Calculated properties

(112̄0)-oriented Ru₂Ir₂CuAl₃ surface (No. 166), t_film = 6.3 Å
functional: hybrid DFT (HSE06)
work function: 4.92 eV

(1 1 0)-oriented MgNbOsGa surface (No. 216), t_film = 19.9 Å
functional: DFT (LDA)
remark: doubtful: it includes the strain energy of another functional's geometry
surface energy: 2.15 J/m²

(1 0 0)-oriented BaPt₂Zn₂ surface (No. 139), t_film = 6.5 Å
functional: hybrid DFT (HSE06)
remark: doubtful
work function: 3.52 eV

Zr₅Cu₃ (No. 123), neutral Cu vacancy (V_Cu) (12-fold site), 32 atoms/cell
functional: hybrid DFT (HSE06)
remark: doubtful: the cells may differ in a second way, such as a distortion that only some of them made, so their differences needn't come from the stated change
density of states within about 0.4 eV of the Fermi level: 0.697 states/eV per atom

(1 0 0)-oriented SrCu₃Ge₂ surface (No. 12), t_film = 14.2 Å
functional: DFT (r2SCAN)
work function: 3.62 eV

TaW₃S₈ (No. 44), neutral W vacancy (V_W) (site 2 of 2), 24 atoms/cell
functional: HISS
density of states within about 0.4 eV of the Fermi level: 0.160 states/eV per atom

(1 0 0)-oriented SrScSn surface (No. 129), t_film = 9.5 Å
functional: DFT-PBEsol
density of states within about 0.2 eV of the Fermi level: 1.447 states/eV per atom

TaPd₅Zn₄ (No. 123)
functional: hybrid DFT (HSE06)
density of states within about 0.4 eV of the Fermi level: 0.272 states/eV per atom

YTaN2O (Pmc21)
functional: DFT-PBEsol
calculated band gap: 2.38 eV
experiment: YTaN2O (alloy, Pnma): band gap = 2.1 eV (diffuse reflectance)

(1 1 0)-oriented Sr₅AgZn₄ surface (No. 123), t_film = 10.7 Å
functional: DFT-PBEsol
surface energy: 0.59 J/m²

(0 1 0)-oriented Cd₂HgO₃ surface (No. 44), t_film = 21.7 Å
functional: SevenNet-0 (machine-learned potential)
surface energy: 0.60 J/m²

LaZn₅Ga₂ (No. 71), Ge dopant on a Ga site (Ge_Ga), 1-in-8 replacement
functional: hybrid DFT (HSE06)
substitution energy: 0.18 eV